formula & space group & case & method & computed band gap E$_{g}$ [eV] & measured \\
\hline
Na$_{2}$KTlF$_{6}$ & Fm$\bar{3}$m & - & HSE06@PBE & 5.29 & - \\
SnGa$_{2}$O$_{4}$ & Ama2 & sheared by +4.5% between the [001] and [100] axes & HSE06@PBE & 4.05 & - \\
calcium hydride iodide (CaHI) & - & two-dimensional crystal, fixed CaHBr cell & PBE0@PBE & 5.32 & - \\
NbS2 & - & sheet & AM05 & 0.00 & - \\
CsK$_{2}$ & P6$_{3}$/mmc & (0001) biaxial strain, ε = -3% & LDA & 0.00 & - \\
TiSn3Se8 & Cmmm & at 1 GPa & rVV10 & 0.00 & - \\
TiNb$_{2}$TaSi$_{4}$ & Pmm2 & ε_[100] = -2%, uniaxial & PBE & 0.00 & - \\
elemental silicon-I & - & - & HSE06 & 1.16 & band gap 1.1 eV (bulk) \\
CoNi$_{4}$Si$_{10}$ & I4/mmm & (001) biaxial strain, ε = +1% & PBE & 0.00 & - \\
C36 Laves phase NbCo$_{2}$ & - & at 10 GPa & LDA & 0.00 & NbCo2 (MgCu2 type, Fd-3m) at ambient pressure: band gap 0 eV (a metal, no gap) \\
InB$_{7}$N$_{8}$ & Cm & - & r2SCAN+D3(BJ) & 0.00 & - \\
ordered MgS$_{0.5}$Te$_{0.5}$ & P3m1 & (0001) biaxial strain, ε = -2% & HSEsol & 2.18 & - \\
SrPbTi2O6 & P4/mmm & +1% biaxial strain in the (001) plane, other dimensions held & r2SCAN & 2.27 & Pb0.5Sr0.5TiO3 (alloy): optical gap 3.55 eV (film) \\
LiNa$_{2}$CuSe$_{2}$ & P$\bar{6}$m2 & (0001) biaxial strain, ε = +0.5% & rVV10 & 0.24 & - \\
CuCd & Pm$\bar{3}$m & (001) biaxial strain, ε = +1.5% & r2SCAN & 0.00 & - \\
WMoSe2Te2 & P3m1 & +2.25% biaxial strain in the (0001) plane, other dimensions held & PBE0 & 1.67 & - \\
Hf2ZrSnTe8 & P2/m & - & LDA & 0.00 & - \\
wurtzite gallium monoarsenide & P6$_{3}$mc & - & PBEsol & 0.39 & GaAs (zincblende, F-43m): band gap 1.42 eV (300 K, spectroscopic ellipsometry) \\
HfNbO4 & P-4m2 & -0.75% uniaxial strain along [100] & BLYP & 0.00 & - \\
Ge$_{6}$O & P$\bar{3}$1c & - & PBEsol & 0.00 & - \\
ZrTe2 & P-3m1 & +2% biaxial strain in the (0001) plane & PBE+D3(BJ) & 0.00 & - \\
ordered Hf$_{0.25}$Zr$_{0.25}$Ti$_{0.5}$O$_{2}$ & P$\bar{4}$m2 & (110) biaxial strain, ε = -0.8% & HSEsol & 3.65 & - \\
mercury(II) sulfide (HgS) & P6$_{3}$mc & - & PBE0 & 0.89 & HgS (hexagonal, P3121): band gap 2.0 eV (300 K) \\
Pb$_{3}$Ti$_{2}$SnO$_{9}$ & Cm & (001) biaxial strain, ε = +1.5% & PBE0 & 4.11 & - \\
ordered Sn$_{0.5}$Ge$_{0.25}$Si$_{0.25}$O$_{2}$ & Cmm2 & - & revPBE & 1.58 & - \\
LiHTa2O6 & R3 & - & PBEsol & 3.29 & - \\
CdZrCSe & P3m1 & - & GW (G₀W₀@LDA) & 1.50 & - \\
BaSrTi2O6 & Amm2 & - & GW (G₀W₀@PBE) & 3.34 & Ba0.5Sr0.5TiO3 (alloy, Pm-3m): optical gap 3.96 eV (film) \\
ordered ZnGa$_{0.5}$Al$_{1.5}$O$_{4}$ & Cm & - & PBEsol+D3(BJ) & 2.12 & - \\
NaZn$_{2}$BO$_{3}$F$_{2}$ & C2 & at 5 GPa & PBEsol & 3.27 & - \\
cubic spinel trigermanium tetranitride & - & - & r2SCAN0 & 4.44 & - \\
ordered Ge$_{0.5}$Si$_{0.5}$C & P$\bar{6}$m2 & - & PBE0@PBE & 2.74 & - \\